Within r2SCAN+U, Li4Mn3Fe(BO3)4 (space group P1) is found to have an E_form of -2.39 eV atom⁻¹. Mg2FeNb2O8 (space group C2/c) was studied in r2SCAN+U, where its elastic stiffness C11 equals 224 GPa, its elastic stiffness C12 equals 100 GPa, its elastic stiffness C13 equals 98.2 GPa, its elastic stiffness C22 equals 226 GPa, its elastic stiffness C23 equals 103 GPa and its elastic stiffness C33 equals 275 GPa. Sr2IrCu3Ga4 (space group P-4m2) was studied in r2SCAN meta-GGA, where its colour parameter L* equals 84, its a* coordinate in CIELAB color space equals 2, its b* (CIELAB color) equals 7 and its chroma C* equals 7. Within r2SCAN+rVV10, Sb2TeSe2 (space group R-3m) is found to have a centre of gravity of the occupied Te 5p states with respect to the top of the valence band of -2.70 eV, a number of electrons in occupied 4p states per Se atom of 4.4 and a centre of gravity of the occupied Se 4p states with respect to the top of the valence band of -2.99 eV. Within r2SCAN meta-GGA, Zr3Mo (space group Imm2) is found to have an average partial charge on zirconium by Bader partitioning of 0.60 e and an average partial charge on molybdenum by Bader partitioning of -1.81 e. Li2MnRhO6 (space group C2) was studied in r2SCAN meta-GGA, where its magnetic moment per atom equals 0.00 μB per atom. Within r2SCAN meta-GGA, FeOSe (space group P21/c) is found to have a bulk modulus divided by modulus of rigidity of 2.13, a longitudinal wave velocity of 5.06 km s⁻¹, a transverse speed of sound of 2.72 km s⁻¹, a mean acoustic wave velocity of 3.03 km s⁻¹, a Debye temperature of 373 K and a lower limit of lattice thermal conductivity of 0.99 W m⁻¹ K⁻¹. NOClF4 (space group I4cm) was studied in r2SCAN+rVV10, where its band gap pressure coefficient equals 87.1 meV/GPa, its calculated hydrostatic deformation potential of the gap (dE_g/dlnV) equals -2.04 eV, its calculated logarithmic volume derivative of the minimum direct bandgap equals -2.04 eV and its bulk modulus of elasticity equals 23.5 GPa. Within r2SCAN meta-GGA, Mg8ZnIn5 (space group I-4) is found to have a real permittivity ε′ at 633 nm of -31 and a dielectric loss factor ε″ at 633 nm wavelength of 19. Tb2Rh3Ge5 (space group Ibam) was studied in r2SCAN meta-GGA, where its average Bader volume of Tb equals 16.9 Å^3, its average Bader volume of Rh equals 19.3 Å^3 and its average Bader volume of Ge equals 17.1 Å^3. Within r2SCAN meta-GGA, PrCu4Al8 (space group I4/mmm) is found to have a density of states at the Fermi level of 0.24 per eV per atom. Within r2SCAN meta-GGA, YZrCo4 (space group F-43m) is found to have an unscreened Drude plasma frequency ħω_p of 3.35 eV, a first (lowest) plasmon energy of 14.75 eV, an opaque-surface solar absorptance α_sol of 38 %, a daylight transmittance of a 10 nm film of 14 % and an absorptive part ε2 of the interband dielectric function averaged from 800 to 2500 nm of 44. NpGa3 (space group Pm-3m) was studied in r2SCAN meta-GGA, where its maximum sphere-projected spin moment equals 3.49 μ_B. Experiment gives NpGa3 (Pm-3m) an ordered moment of 1.56 μB (polycrystal, for Np, 237Np Mössbauer hyperfine field). Sn-119 Moessbauer spectrometry of Sn3Se2S (space group Immm) was studied in r2SCAN+rVV10, where its average isomer shift relative to CaSnO3 or SnO2 equals 3.72 mm/s. ScTi4Rh5 (space group P4/mmm) was studied in r2SCAN meta-GGA, where its average Bader volume of Sc equals 10.6 Å^3, its average Bader volume of Ti equals 9.5 Å^3 and its average Bader volume of Rh equals 20.6 Å^3. Sr8Ge3N4 (space group Cc) was studied in HSE06 hybrid DFT, where its calculated Eg^dir equals 0.82 eV and its calculated band-gap energy (incl. SOC) equals 0.82 eV. Within r2SCAN+U, Ag6MgMo10O33 (space group P1) is found to have a Mo–O nearest-neighbor distance of 1.70 Å, a Mg–O nearest-neighbor distance of 1.92 Å and an Ag–O nearest-neighbor distance of 2.22 Å. Within r2SCAN meta-GGA, Y2Ir2Al (space group C2/c) is found to have a ratio of absorption cross-section to particle volume for a small sphere suspended in water at wavelengths of 400 to 700 nm of 15 μm²/μm³ and a ratio of absorption cross-section to particle volume for a small sphere suspended in water at wavelengths of 700 to 1350 nm of 5.4 μm²/μm³. Within r2SCAN meta-GGA, CaY2AgAu2In3 (space group Amm2) is found to have an E_form of -0.73 eV atom⁻¹. Ru-99 Moessbauer spectrometry of Ta3Nb4Ru (space group P4/mmm) was studied in r2SCAN meta-GGA, where its Ru isomer shift δ (vs. Ru metal) equals -0.02 mm/s, its Mössbauer quadrupole coupling of ruthenium equals -0.54 mm/s, its Ru-site Vzz equals -7.01 ×10²¹ V/m² and its EFG asymmetry parameter η at the Ru site equals 0.00. Within r2SCAN meta-GGA, MgCd2MnTe4 (space group Pmm2) is found to have an antiferromagnetic transition temperature of 38 K, a mean-field estimate of the ordering temperature of 97 K, a paramagnetic Curie–Weiss temperature of -101 K, a magnon band width of 10 meV, a speed of the fastest magnons of 6.9 km s⁻¹ and a magnon velocity (minimum) of 2.5 km s⁻¹. Within r2SCAN+SOC, C13H19ClO4 (space group P21) is found to have a VB spin splitting of 2 meV and a conduction-band spin splitting Δc of 0.00 meV. Au6Zn7 (space group R-3m) was studied in r2SCAN meta-GGA, where its ε2^inter(0.5 eV) equals 67, its ε2^inter(0.75 eV) equals 53, its ε2^inter(1 eV) equals 43, its ε2^inter(1.25 eV) equals 47, its ε2^inter(1.5 eV) equals 46 and its ε2^inter(2 eV) equals 28. Within r2SCAN meta-GGA, TiNbAlN (space group P-6m2) is found to have a rigidity modulus of 115 GPa, a Young's modulus of 286 GPa, a Poisson's ratio of 0.24, a volumetric mass density of 5.56 g cm⁻³, a bulk modulus of elasticity of 184 GPa and an elastic anisotropy (universal index) of 0.13.